Formula  Space group  Method  Remark  Result  experiment
IrLaBN  No. 129  r2SCAN  metallic, and in good metals electrons carry most of the heat  ratio of bulk to shear moduli (K/G) 2.40; longitudinal wave velocity 5.37 km s⁻¹; transverse elastic wave velocity v$_{t}$ 2.78 km s⁻¹; mean sound velocity v$_{m}$ 3.11 km s⁻¹; Debye temperature θ$_{D}$ 382 K; κ$_{L}$,min 1.0 W m⁻¹ K⁻¹  -
PuKO$_{3}$Cl  No. 63  r2SCAN+U  -  absolute value of the nuclear quadrupole coupling constant of chlorine 8.57 MHz; position of the highest-frequency peak in the chlorine NQR spectrum 4.56 MHz  -
orthorhombic ZnK2I2Br2  Ama2, No. 40  r2SCAN+rVV10  -  absolute value of the nuclear quadrupole coupling constant of iodine 514 MHz; position of the highest-frequency peak in the iodine NQR spectrum 154 MHz  -
MgNi2In2  Pmmn  r2SCAN  -  mean atomic volume 17.2 A^3/atom  -
CaGeF$_{6}$  No. 225  r2SCAN  -  avg. Bader charge (Ca) 1.74 e; avg. Bader charge (Ge) 2.84 e; avg. Bader charge (F) -0.76 e  -
LaAgAu2  Fm-3m  r2SCAN  -  shortest Ag–Au bond length 3.09 Å; shortest La–Au bond length 3.09 Å  -
CaCuO$_{5}$As  No. 19  r2SCAN shifted to the HSE06 gap  -  static refractive index n(0) 2.14; electronic dielectric constant 4.58; RI at 589 nm 2.37; double refraction at long wavelengths 0.335; birefringence value (Δn) at λ = 589 nm 0.431; direct-transition absorption onset at α = 1 × 10⁴ cm⁻¹ 2.57 eV  -
AlAuSe$_{2}$  No. 11  HSE06  -  calculated energy band gap 0.00 eV  -
CuBiGdO$_{4}$  No. 107  r2SCAN+rVV10  -  effective mass of conduction electrons within the a–b plane 0.55 m_e  -
gallium sesquioxide (Ga$_{2}$O$_{3}$)  No. 194  r2SCAN  -  VB1–VB2 splitting 0.27 eV  -
Cu$_{3}$Se$_{2}$O$_{6}$I$_{2}$  No. 12  r2SCAN+rVV10  -  hole effective mass along the b axis 1.5 m_e; m* of holes at 2° from the a-axis 2.5 m_e; hole mass 2° off the ab-plane normal 4.1 m_e  -
InMg$_{2}$  No. 71  r2SCAN  -  In 5s PDOS per atom integrated over occupied states 1.6; occupied In 5s band center relative to the Fermi level -5.57 eV; In 5p PDOS per atom integrated over occupied states 3.3; occupied In 5p band center relative to the Fermi level -2.82 eV  -
Ru2WSi  P4/mmm  r2SCAN  -  compression modulus 312 GPa  -
MgGa2Sn  P4/mmm  r2SCAN  -  lightness in the CIE L*a*b* color space 94; a* 1; CIELAB yellow-blue coordinate b* 1; C* value in CIELAB color space 2  -
LaRh2PdGa4  R-3m  r2SCAN  -  formation energy per atom -0.73 eV per atom  -
Tl$_{3}$TcSc$_{4}$  No. 123  r2SCAN  -  lightness in the CIE L*a*b* color space 78; a* -1; CIELAB yellow-blue coordinate b* 0.00; C* value in CIELAB color space 1  -
Ba2NH  R-3m  r2SCAN  -  formation energy per atom -0.67 eV per atom  -
SrCeN2  R-3m  r2SCAN  -  m$_{e}$* 7.90 m_e  -
CaBa$_{2}$B$_{6}$O$_{12}$  No. 148  r2SCAN  -  mean atomic volume 12.5 A^3/atom  volume = 12.48 Å³/atom (diffraction)
CaPd10P3  Fm-3m  r2SCAN  -  Pd 4d PDOS per atom integrated over occupied states 9.2; occupied Pd 4d band center relative to the Fermi level -3.14 eV; P 3p PDOS per atom integrated over occupied states 3.5; occupied P 3p band center relative to the Fermi level -5.37 eV  -
Fe$_{2}$Zr$_{2}$GeSiC  No. 8  r2SCAN  -  Zr 4d PDOS per atom integrated over occupied states 3.1; occupied Zr 4d band center relative to the Fermi level -2.90 eV; Fe 3d PDOS per atom integrated over occupied states 6.7; occupied Fe 3d band center relative to the Fermi level -3.15 eV; Ge 4s PDOS per atom integrated over occupied states 1.3; occupied Ge 4s band center relative to the Fermi level -9.91 eV  -
SnCdTl$_{2}$Se$_{4}$  No. 121  r2SCAN+rVV10  -  effective mass of conduction electrons within the a–b plane 0.45 m_e; electron effective mass along c 0.71 m_e  -
PdAg$_{2}$Cs$_{3}$Cl$_{9}$  No. 164  r2SCAN+rVV10  -  ε$_{2}$^inter(0.5 eV) 20; ε$_{2}$^inter(0.75 eV) 25; ε$_{2}$^inter(1 eV) 16; ε$_{2}$^inter(1.25 eV) 6.8; ε$_{2}$^inter(1.5 eV) 5.2; ε$_{2}$^inter(2 eV) 3.0  -
Mg30ZnVO32  P4/mmm  r2SCAN+U shifted to the HSE06 gap  -  direct-transition absorption onset at α = 1 × 10⁴ cm⁻¹ 6.21 eV; calculated absorption onset relative to the band gap 3.05 eV; direct-transition absorption onset at α = 10 × 10⁴ cm⁻¹ 6.69 eV; α at 589 nm (direct transitions only) 0.00 per μm; photovoltaic efficiency limit of a 0.5 μm film from direct optical transitions 0.0 %  -
LHO (La$_{2}$Hf$_{2}$O$_{7}$)  No. 4  r2SCAN  -  avg. Bader charge (La) 2.18 e; avg. Bader charge (Hf) 2.67 e; avg. Bader charge (O) -1.39 e  -
AgCu$_{7}$  No. 2  r2SCAN  -  avg. Bader charge (Cu) 0.03 e; avg. Bader charge (Ag) -0.18 e  -
CuIrY$_{2}$  No. 11  r2SCAN  -  mean atomic volume 21.5 A^3/atom  -
full-Heusler MnRh$_{2}$Sb  No. 225  r2SCAN  -  avg. Bader charge (Rh) -0.64 e; avg. Bader charge (Mn) 0.88 e; avg. Bader charge (Sb) 0.40 e  -
Sc$_{4}$SnCBi  No. 63  r2SCAN  metallic, and in good metals electrons carry most of the heat  ratio of bulk to shear moduli (K/G) 1.69; longitudinal wave velocity 5.01 km s⁻¹; transverse elastic wave velocity v$_{t}$ 2.88 km s⁻¹; mean sound velocity v$_{m}$ 3.20 km s⁻¹; Debye temperature θ$_{D}$ 342 K; κ$_{L}$,min 0.77 W m⁻¹ K⁻¹  -
Cu$_{2}$SrSe$_{2}$  No. 62  HSE06  -  calculated energy band gap 1.51 eV  -
SrIn2Sn2  P-3m1  r2SCAN  metallic, and in good metals electrons carry most of the heat  ratio of bulk to shear moduli (K/G) 5.21; longitudinal wave velocity 2.87 km s⁻¹; transverse elastic wave velocity v$_{t}$ 1.12 km s⁻¹; mean sound velocity v$_{m}$ 1.27 km s⁻¹; Debye temperature θ$_{D}$ 120 K; κ$_{L}$,min 0.28 W m⁻¹ K⁻¹  -
Al$_{2}$NiY  No. 65  r2SCAN  -  electric field gradient V$_{zz}$ at Y 3.51 ×10²¹ V/m²; quadrupole asymmetry parameter for yttrium 0.11; electric field gradient V$_{zz}$ at Ni -1.09 ×10²¹ V/m²; quadrupole asymmetry parameter for nickel 0.69; absolute value of the nuclear quadrupole coupling constant of nickel 4.28 MHz; position of the highest-frequency peak in the nickel NQR spectrum 2.30 MHz  -